We ran DFT (LDA) on anatase (TiO₂) (uniaxially strained by -1% along [001]) and found that its lowest optical-branch frequency at the BZ center (negative for an imaginary mode) is 156.3 cm^-1. We ran DFT-PBE on HgZn (P4/mmm) (remark: doubtful) and found that its average Fermi velocity is 13.03 10⁵ m/s. We ran HSE06@PBE on LiCa₂ReO₆ (Fm3̄m) and found that its calculated lowest direct band-gap energy E_dir is 3.400 eV. We ran DFT-PBE on ZrWO₅ (Pmm2) (pressure: 10 GPa) and found that its mean atomic volume is 12.6 Å3/atom. When LaZnSbSe (P4/nmm) is calculated with DFT (r2SCAN), the bulk elastic modulus is 40 GPa. We ran PW91 on Hf₂AgCd (P4mm) and found that its enthalpy of formation is -0.12 eV atom⁻¹. We ran DFT (r2SCAN) on Ge₂Sb₂Se₅ (Cm) (biaxial ε_∥ = -0.8%, (010) plane) and found that its energy relative to the unstrained structure is 0.934 meV per atom and its average in-plane normal stress (+ tensile, − compressive) is -0.650 GPa. When NiFe (Fmmm) is calculated with DFT-PBEsol, the maximum first-shell Fe–neighbour separation r_max is 2.646 Å. We ran DFT-PBE on CoPt₂Ni₂Si₄ (P3m1) (uniaxially strained by +1% along [0001]) and found that its a-axis lattice constant is 3.933 Å, its unit-cell parameter c is 9.719 Å, its mass per unit volume is 8.657 g/cm3, its average nearest-neighbour interatomic distance is 2.312 Å, its minimum first-shell distance around Si is 2.213 Å and its maximum first-shell Si–neighbour separation r_max is 2.673 Å. We ran optB88-vdW on cubic PbTiO₃ and found that its Hill-averaged Poisson ratio is 0.271, its polycrystalline longitudinal sound velocity is 6.143 km s⁻¹, its polycrystalline transverse sound velocity is 3.441 km s⁻¹ and its θ_D from the mean sound velocity is 491.1 K. As measured, PbTiO3 (phase not stated) has a Poisson's ratio of 0.2 (approximate, ceramic with PbTiO3 main phase). As measured, PbTiO3 (P4mm) has a Debye temperature of 337 K (polycrystal, calorimetric, specific heat). When ZnSiN₂ (P6̄m2) is calculated with r2SCAN+D3(BJ), the arithmetic mean of the Voigt and Reuss shear moduli is 76.64 GPa, the Young's modulus (Voigt–Reuss–Hill average) is 205.8 GPa, the elastic tensor component C11 is 303.8 GPa, the elastic tensor component C12 is 224.0 GPa, the elastic tensor component C13 is 149.7 GPa and the elastic tensor component C33 is 310.3 GPa. We ran PET-OMAD-S (machine-learned potential) on MgZrOs₂C₄ (P4mm) and found that its arithmetic mean of the Voigt and Reuss shear moduli is 57.91 GPa, its Young's modulus (Voigt–Reuss–Hill average) is 159.1 GPa, its elastic tensor component C11 is 328.2 GPa, its elastic tensor component C12 is 154.5 GPa, its elastic tensor component C13 is 161.8 GPa and its elastic tensor component C33 is 277.8 GPa. When Ag₅InSnSb (Pmm2) (biaxial ε_∥ = +3%, (001) plane) is calculated with DFT-PBEsol, the a-axis lattice constant is 4.985 Å, the unit-cell parameter b is 6.366 Å, the unit-cell parameter c is 4.990 Å, the mass per unit volume is 9.381 g/cm3, the average nearest-neighbour interatomic distance is 2.882 Å and the minimum first-shell distance around Sn is 2.890 Å. We ran rVV10 on ScBN₂ (Amm2) and found that its mean atomic volume is 11.6 Å3/atom. When InAlP₂ (F4̄3m) is calculated with PBE+D3 (remark: doubtful: it includes the strain energy of another functional's geometry), the E − E(P4̄m2 ordering) is 15.19 meV per atom. We ran rev-vdW-DF2 on AlBN2 (Pmmn) (at 3 GPa) and found that its mean atomic volume is 9.0 Å3/atom. When TaSiCSn (P3m1) is calculated with DFT-PBEsol, the mean atomic volume is 16.5 Å3/atom. We ran PET-OMat-S (machine-learned potential) on HgMg₅Se₂Te₄ (P3m1) and found that its arithmetic mean of the Voigt and Reuss shear moduli is 12.36 GPa, its Young's modulus (Voigt–Reuss–Hill average) is 33.34 GPa, its elastic tensor component C11 is 54.34 GPa, its elastic tensor component C12 is 31.14 GPa, its elastic tensor component C13 is 24.32 GPa and its elastic tensor component C33 is 62.26 GPa. When Sn₂GeSe₆ (P3̄1m) (biaxial ε_∥ = -1.2%, (0001) plane) is calculated with DFT (LDA) (remark: without LO-TO splitting), the highest-frequency Γ mode without LO–TO splitting is 269 cm^-1. When BeZn₃S₄ (P3m1) is calculated with PET-OMAD-S (machine-learned potential), the arithmetic mean of the Voigt and Reuss shear moduli is 37.02 GPa, the Young's modulus (Voigt–Reuss–Hill average) is 96.09 GPa, the elastic tensor component C11 is 127.6 GPa, the elastic tensor component C12 is 56.77 GPa, the elastic tensor component C13 is 46.05 GPa and the elastic tensor component C33 is 161.3 GPa. We ran DFT (LDA) on VMoSSe₃ (P3m1) (fixed TaMoSSe₃ cell) and found that its magnetic moment per atom is 0.11 μ_B/atom. When beta-SnS (Cmcm) is calculated with HSE06@PBE, the calculated lowest direct band-gap energy E_dir is 1.011 eV. Experiment gives SnS (α, orthorhombic) a smallest direct gap of 1.3 eV. We ran DFT-PBE on α-MnTe (P6₃/mmc) (remark: not the ground state) and found that its D(E) averaged from about 0.4 eV below to about 0.4 eV above E_F is 0.765 states/eV per atom, its electron spin polarization in an energy window around E_F is -15.16 % and its maximum site-projected spin moment is 3.785 μ_B. In experiments on it, the ordered moment is 5 μB (NiAs type, for Mn). We ran DFT-PBEsol on rutile NbO₂ (P4₂/mnm) (pressure: 4 GPa) and found that its mean atomic volume is 11.5 Å3/atom. In the lab, NbO2 (I41/a) at ambient pressure shows a volume of 11.59 Å³/atom (diffraction). When CdGaAlSe4 (I-4) is calculated with DFT (r2SCAN), the enthalpy of formation is -0.86 eV atom⁻¹. When Ca₂TiPbO₆ (P4/mmm) is calculated with DFT-PBEsol, the mean atomic volume is 13.1 Å3/atom. When GaSbBr (P-3m1) is calculated with vdW-DF-C09, the enthalpy of formation is -0.25 eV atom⁻¹. When Mg₂Zn₃SeTe₄ (R3m) is calculated with mBJ, the hole eff. mass (directional harmonic avg.) is 0.451 m0. We ran BLYP on Ta2W2Mo (I4mm) (+2% biaxial strain in the (001) plane) and found that its D(E) averaged from about 0.2 eV below to about 0.2 eV above E_F is 0.553 states/eV per atom. We ran DFT-PBEsol on TiNbCrN₃ (P3m1) and found that its mean atomic volume is 9.4 Å3/atom. When BaCaTi₂O₆ (P4mm) is calculated with DFT-PBE, the mean atomic volume is 13.0 Å3/atom. We ran DFT-PBEsol on Ba₃In₂O₆ (I4/mmm) and found that its enthalpy of formation is -2.23 eV atom⁻¹.